Simulation summary

GGA-PBEsol predicts that rhombohedral zirconium niobium hydride (ZrNbH4) (R-3m) has a volume of 8.3 Å³ per atom. mBJ gives 15R-ZnS a computed bandgap energy of 3.83 eV. Experiment gives ZnS (sphalerite, F-43m) a band gap of 3.6 eV. GGA-PBE gives tetragonal Au4Al5Sn3 intermetallic (P-42m) (at the lattice parameters of Au4Al5Ga3) an average nearest-neighbor distance of 2.592 Å and an average distance from the Sn site to its first coordination shell of 2.865 Å. PBE0@PBE predicts that monoclinic GaHgS2Cl (P2/m) has a computed direct gap Eg,dir of 2.368 eV. GGA-PBE gives TiO2-II (Pbcn) a volume of 10.5 Å³ per atom. In experiments on TiO2 (P42/mnm), the volume is 10.39 Å³/atom (diffraction). PET-OMAD-S (machine-learned potential) predicts that tetragonal zirconium tantalum carbide (ZrTaC2) (P4/mmm) (+2.25% [001]/[110] shear strain) (remark: without LO-TO splitting) has a highest-frequency Γ mode without LO–TO splitting of 642 cm-1. r²SCAN gives TiVP2 (Imm2) (+2.4% biaxial strain in the (010) plane, other dimensions held) a computed bandgap energy of 0.00 eV. HSE predicts that zinc-blende AlSb has a computed bandgap energy of 1.85 eV. When AlSb (F-43m) is measured, the band gap is 1.6 eV (sphalerite, 298 K). GGA-PBEsol predicts that trigonal hafnium chromium antimonide (HfCrSb2) (P-3m1) (biaxially strained by -1% in the (0001) plane) has a near-Fermi-level density of states (DOS, window half-width ≈ 0.4 eV) of 0.545 states/eV per atom, a maximum atom-resolved spin moment of 2.792 μ_B, an E_strained − E_unstrained of 1.149 meV/atom and an average in-plane stress (σxx + σyy)/2 (tensile > 0) of -0.948 GPa. SevenNet-0 (machine-learned potential) gives dolomite-type BaB2TiO6 a volume of 12.5 Å³ per atom. When it is measured, the volume is 11.92 Å³/atom (diffraction). MACE-MPA-0 (machine-learned potential) predicts that monoclinic lutetium yttrium tantalum oxide (LuYTa2O8) (C2) has a lowest optical phonon frequency at Γ (imaginary shown as negative) of 99.29 cm-1. DFT-LDA predicts that AgSn (Pm-3m) has a formation energy from the elements of 0.16 eV/atom. r²SCAN predicts that monoclinic calcium zirconium palladium phosphide (CaZrPd4P4) (C2/m) has a near-Fermi-level density of states (DOS, window half-width ≈ 0.2 eV) of 0.307 states/eV per atom. GGA-PBEsol predicts that orthorhombic lithium antimonide (LiSb2) (Cmcm) has a ρ of 5.897 g/cm3, an average nearest-neighbor distance of 2.967 Å, a cell length a of 4.137 Å, a lattice parameter b of 16.27 Å, a length of lattice vector c of 4.192 Å and a mean Li-site bond distance (CN = 6) of 2.960 Å. GGA-PBEsol gives Ruddlesden-Popper ZrSr2O4 (remark: without LO-TO splitting) a highest-frequency Γ mode without LO–TO splitting of 599 cm-1. GGA-PBEsol gives orthorhombic Nb3Ti2CN4 (Immm) a near-Fermi-level density of states (DOS, window half-width ≈ 0.2 eV) of 0.420 states/eV per atom. GGA-PBEsol predicts that cubic ordered SrZr0.5Ti0.5O3 (Fm-3m) (biaxially strained by +1% in the (111) plane) has a volume of 13.0 Å³ per atom. MACE-MPA-0+D3(BJ) (machine-learned potential) predicts that rutile SnO2 (P42/mnm) has a lowest optical phonon frequency at Γ (imaginary shown as negative) of 99.14 cm-1. DFT-LDA predicts that an ultrathin sheet of magnesium bromide (MgBr2) has a computed bandgap energy of 5.13 eV. PET-OMat-S+D3(BJ) (machine-learned potential) gives Na2ZnSi2O6 (Fdd2) (+1.5% uniaxial strain along [010]) an E_strained − E_unstrained of 0.653 meV/atom and a uniaxial tensile stress (negative in compression) of 1.086 GPa. GGA-PBEsol predicts that Pb3ZrTi2O9 (Pmm2) has a cell length a of 3.963 Å, a lattice parameter b of 11.79 Å, a length of lattice vector c of 4.272 Å, a ρ of 7.926 g/cm3, an average nearest-neighbor distance of 2.021 Å and a minimum first-shell coordination distance d_min of Pb of 2.481 Å. GGA-PBEsol gives monoclinic Ga2In2NAs3 (Pm) a volume of 21.8 Å³ per atom. rVV10 predicts that GeBiGa3Te7 (P3m1) (remark: doubtful: the average over energy may be far from the value at the Fermi level itself, and can even change the other way) has a near-Fermi-level density of states (DOS, window half-width ≈ 0.4 eV) of 0.459 states/eV per atom. GGA-PBEsol predicts that orthorhombic Si2GeO6 (C222) (biaxially strained by -0.8% in the (001) plane) has an E_strained − E_unstrained of 0.747 meV/atom and an average in-plane stress (σxx + σyy)/2 (tensile > 0) of -0.926 GPa.